1. Br3 Cs1 Pb1 (space group R-3c, no. 167): HSE06 a-axis lattice constant 8.456 Å, c-axis length 20.12 Å, density 4.637 g/cc, ⟨d_NN⟩ 3.146 Å, shortest Pb–neighbor distance in the first coordination shell 3.009 Å, d_max from Pb to its first coordination shell 3.009 Å; vs measured: Br3 Cs1 Pb1 (orthorhombic, Pnma): density 4.86 g/cm³
2. Ag2ZnGeTe4 (space group I-42m): r2SCAN a-axis lattice constant 6.149 Å, c-axis length 12.96 Å, density 5.859 g/cc, ⟨d_NN⟩ 2.674 Å
3. Mg4 Pb1 Se2 Te3 (space group C2/m, no. 12): r2SCAN a-axis lattice constant 13.90 Å, lattice parameter b 4.166 Å, c-axis length 10.26 Å, density 5.464 g/cc, ⟨d_NN⟩ 2.852 Å, angle between the a and c axes of the conventional cell 120.2 deg
4. Mn1 Pt7 (space group I4/mmm, no. 139): PBEsol a-axis lattice constant 5.509 Å, c-axis length 7.820 Å, density 19.88 g/cc, ⟨d_NN⟩ 2.755 Å
5. marcasite-type FeSe2 (space group Pnnm, no. 58), at a pressure of 4 GPa: r2SCAN a-axis lattice constant 4.734 Å, lattice parameter b 5.706 Å, c-axis length 3.546 Å, density 7.412 g/cc, ⟨d_NN⟩ 2.336 Å, shortest Fe–neighbor distance in the first coordination shell 2.336 Å; vs measured: FeSe2 (Pnnm): a = 4.789, b = 5.777, c = 3.579 Å (148 K, diffraction, on the paper's own axes); FeSe2 (ferroselite, Pnnm) at ambient pressure: density 7.134 g/cm³ (298 K, X-ray cell volume)
6. KRhF6 (space group R-3), at 15 GPa: r2SCAN a-axis lattice constant 6.789 Å, c-axis length 6.531 Å, density 4.891 g/cc, ⟨d_NN⟩ 1.937 Å, shortest Rh–neighbor distance in the first coordination shell 1.849 Å, d_max from Rh to its first coordination shell 1.849 Å; vs measured: KRhF6 (R-3) at ambient pressure: a = 7.406, c = 7.271 Å (single crystal, 158 K, single-crystal XRD)
7. half-Heusler ZrNiGe (space group F-43m): r2SCAN a-axis lattice constant 5.856 Å, density 7.362 g/cc, ⟨d_NN⟩ 2.536 Å, shortest Ni–neighbor distance in the first coordination shell 2.536 Å, d_max from Ni to its first coordination shell 2.536 Å
8. YLu3Zr2P6 (space group Amm2): r2SCAN a-axis lattice constant 5.455 Å, lattice parameter b 5.456 Å, c-axis length 16.34 Å, density 6.704 g/cc, ⟨d_NN⟩ 2.693 Å, shortest Lu–neighbor distance in the first coordination shell 2.699 Å
9. ordered SrSe0.5Te0.5 (space group R-3m, no. 166): r2SCAN a-axis lattice constant 4.583 Å, c-axis length 22.54 Å, density 4.640 g/cc, ⟨d_NN⟩ 3.213 Å, mean Sr–neighbor distance (6 nearest neighbors) 3.246 Å
10. Ba1 Se4 W1 (space group I41/amd, no. 141), (001) biaxial strain, ε = +2%: r2SCAN a-axis lattice constant 10.53 Å, c-axis length 8.176 Å, density 4.670 g/cc, ⟨d_NN⟩ 2.482 Å, shortest Ba–neighbor distance in the first coordination shell 3.312 Å, d_max from Ba to its first coordination shell 3.457 Å
11. Ge1 O8 Si2 Ti1 (space group Immm, no. 71): r2SCAN a-axis lattice constant 5.583 Å, lattice parameter b 6.119 Å, c-axis length 6.195 Å, density 4.781 g/cc, ⟨d_NN⟩ 1.811 Å, shortest Ge–neighbor distance in the first coordination shell 1.862 Å
12. Ir1 La6 O12 (space group R-3, no. 148), +0.8% uniaxial deformation along [0001]: HSE06 a-axis lattice constant 10.26 Å, c-axis length 9.982 Å, density 6.671 g/cc, ⟨d_NN⟩ 2.185 Å, shortest La–neighbor distance in the first coordination shell 2.325 Å, d_max from La to its first coordination shell 2.753 Å
13. IrInO4 (space group P21/c): r2SCAN a-axis lattice constant 5.710 Å, lattice parameter b 4.695 Å, c-axis length 5.533 Å, density 8.766 g/cc, ⟨d_NN⟩ 1.966 Å, angle between the a and c axes of the conventional cell 108.6 deg
14. rocksaline MgMoN2, at a pressure of 12 GPa: r2SCAN a-axis lattice constant 2.874 Å, c-axis length 10.36 Å, density 6.648 g/cc, ⟨d_NN⟩ 2.102 Å, shortest Mo–neighbor distance in the first coordination shell 2.099 Å, d_max from Mo to its first coordination shell 2.099 Å; vs measured: MgMoN2 (P63/mmc) at ambient pressure: a = 2.911, c = 10.55 Å (powder XRD)
15. Hg4Se3S (space group Amm2): r2SCAN a-axis lattice constant 4.339 Å, lattice parameter b 10.63 Å, c-axis length 10.45 Å, density 7.378 g/cc, ⟨d_NN⟩ 2.605 Å, shortest S–neighbor distance in the first coordination shell 2.542 Å
16. Bi1 I1 Se1 (space group Cmc21, no. 36): r2SCAN+D3(BJ) a-axis lattice constant 4.215 Å, lattice parameter b 7.298 Å, c-axis length 13.59 Å, density 6.591 g/cc, ⟨d_NN⟩ 2.984 Å, mean I–neighbor distance (3 nearest neighbors) 3.243 Å; vs measured: Bi1 I1 Se1 (Pnma): density 7.16 g/cm³ (298 K, X-ray)